r²SCAN predicts that MnF3 (Pm-3m) (spins alternating (001) planes) has a density of states within about 0.4 eV of the Fermi level of 0.198 states/eV per atom and a largest spin moment on one atom of 3.411 μB. Experimentally, MnF3 (monoclinic, C2/c) has an ordered moment of 4 μB (for Mn, 4.2 K). PBEsol gives VAu4 (C2/m) (+3% biaxial strain in the (100) plane, other dimensions held) a density of states within about 0.4 eV of the Fermi level of 0.786 states/eV per atom, a largest spin moment on one atom of 2.194 μB, an energy relative to the unstrained cell of 30.33 meV/atom and a mean in-plane stress, positive in tension of 8.990 GPa. As measured, unstrained VAu4 (I4/m) has an ordered moment of 1 μB (for V, pulsed-field magnetization). vdW-DF-cx predicts that WSn2PtTe8 (P3m1) has a density of states within about 0.4 eV of the Fermi level of 0.636 states/eV per atom. r²SCAN gives FePt3Ni2 (P-1) (C2/m order) a density of states within about 0.4 eV of the Fermi level of 0.823 states/eV per atom, a spin polarisation near the Fermi level of -57.10 % and a largest spin moment on one atom of 3.322 μB. r²SCAN+rVV10 predicts that TiMo3S2Te6 (P3m1) has a density of states within about 0.4 eV of the Fermi level of 0.263 states/eV per atom. LDA predicts that CrTa4NbSi6 (P2/m) has a density of states within about 0.4 eV of the Fermi level of 0.663 states/eV per atom, a spin polarisation near the Fermi level of 4.97 % and a largest spin moment on one atom of 2.194 μB. r²SCAN gives Sc6Ru3Zn3BC2 (C2/m) a density of states within about 0.4 eV of the Fermi level of 0.309 states/eV per atom. r²SCAN gives Sr2Mn3Bi2O2 (I4/mmm) (spins alternating (100) planes) a density of states within about 0.4 eV of the Fermi level of 0.277 states/eV per atom and a largest spin moment on one atom of 4.300 μB.